First-principles data

We ran GGA-PBEsol on Ti₄NbN₄ (space group No. 87) and found that its volume is 10.4 Å³/atom.
We ran r²SCAN on Sc₂GaSi (space group No. 11) and found that its volume is 19.0 Å³/atom.
We ran r²SCAN on HgSnAs₂ (space group No. 122) and found that its volume is 28.5 Å³/atom.
When LuMnSi (space group No. 62) is calculated with r²SCAN, the volume is 17.9 Å³/atom. When it is measured, the volume is 17.65 Å³/atom (diffraction).
We ran r2SCAN+U+rVV10 on Fe₂O(BO₃) (space group No. 14) and found that its volume is 9.9 Å³/atom. In the lab, it shows a volume of 9.83 Å³/atom (diffraction).
When monoclinic tungsten(VI) oxide (space group No. 14) is calculated with r²SCAN, the volume is 13.4 Å³/atom. In experiments on it, the volume is 13.22 Å³/atom (diffraction).
When Pr₄Ni₃C₅ (space group No. 12) is calculated with r²SCAN, the volume is 16.4 Å³/atom.
When CuPS (space group No. 62) is calculated with HSE, the volume is 17.6 Å³/atom.
We ran r²SCAN on Na₂SiS₃ (space group No. 36) and found that its volume is 23.9 Å³/atom.
When Pd3Te4 (space group P-3m1) is calculated with r2SCAN+rVV10, the volume is 22.7 Å³/atom.
When Hf₁₅SiO₃₂ (space group No. 1) is calculated with r²SCAN, the volume is 11.4 Å³/atom.
When Sc₂GeAs (space group No. 63) is calculated with r2SCAN+rVV10, the volume is 19.7 Å³/atom.